First-principles data

tetragonal As16CuSn8Zn7 (space group I-4); HSEsol; computed energy band gap: 0.00 eV
RhW7S16 (space group Amm2); rev-vdW-DF2; heat of formation: -0.75 eV atom⁻¹
FeSe2 (space group Pa-3); r²SCAN; heat of formation: -0.27 eV atom⁻¹ [measured: FeSe2 (Pnnm): formation enthalpy -108.7 kJ/mol (powder, 298.15 K, assessed thermochemical data)]
hcp Cd, (0001) slab; r²SCAN+rVV10; surface energy per unit area: 0.50 J m-2 [measured: Cd (phase not stated): mean surface energy 0.67 J/m² (573 K)]
tetragonal Ba3O7Pb2 (space group I4/mmm); r²SCAN; heat of formation: -2.09 eV atom⁻¹
huntite-type Al3B4O12Tm, neutral Vac(O) defect; r²SCAN+rVV10 (remark: 4f moments left out); total magnetic moment change ΔM upon vacancy formation: 0.00 μ_B
Cu3Au-type MnPd3, (110) slab; r²SCAN; surface energy per unit area: 1.76 J m-2
triclinic Al8BGa3P12 (space group P1); B3LYP; heat of formation: -0.76 eV atom⁻¹
monoclinic Cu2HgS3SeSi (space group Cm); the study of doping limits (r²SCAN, against HSE06's band edges); n-type doping limit (E_CBM − E_F): 0.63 eV; p-type doping limit relative to the valence band maximum: 0.06 eV
rhombohedral BO3Rh (space group R-3c), element: B; r²SCAN, initial state alone; mean initial-state E_B(B 1s): 187.94 eV; site-to-site spread (max − min) of B 1s binding energies in the initial-state approximation: 0.00 eV
chalcopyrite CaGeN2, (110) slab; r²SCAN; valence band maximum below the vacuum level: 4.59 eV
triclinic ClF47Mn24 (space group P1); r²SCAN+U; heat of formation: -2.92 eV atom⁻¹
La2Ir5B4 (space group Fmmm), (010) surface; RPBE; RPBE ΔE_ads(*N): -1.47 eV
monoclinic AgN48W23 (space group C2); r²SCAN; net magnetic moment μ: 0.07 μB per atom
monoclinic Mg7O64SrZn56 (space group Cm); r²SCAN; heat of formation: -1.78 eV atom⁻¹
Li2BeSiO4 (space group Pc); r²SCAN; mass density: 2.71 g cm⁻³; energy above the lowest-energy combination of other phases: -37 meV/atom; cohesive energy E_c: 5.69 eV atom⁻¹ [measured: density 2.69 g/cm³ (liberite, measured specific gravity)]
tetragonal AuHfNi (space group I4mm); r²SCAN; G: 64 GPa; Young's modulus (Y): 171 GPa
YRe2 (space group P63/mmc); r²SCAN+rVV10; net magnetic moment μ: 0.00 μB per atom
triclinic Ca7KO16 (space group P1); r²SCAN0; heat of formation: -1.92 eV atom⁻¹
hexagonal Al3Cu2Sr (space group P6/mmm); r²SCAN, from the Fermi surface; average plasma frequency: 5.31 eV
hexagonal Ba2CuZn (space group P63/mmc); r²SCAN+rVV10; net magnetic moment μ: 0.00 μB per atom
trigonal AlRh2Si2 (space group P-3m1), (01-11) slab; r²SCAN; surface energy per unit area: 1.26 J m-2
post-perovskite CaO3Pt, (011) slab; r²SCAN; surface energy per unit area: 1.58 J m-2
tetragonal Au2Bi2K (space group I4/mmm), no spin; r²SCAN; heat of formation: -0.18 eV atom⁻¹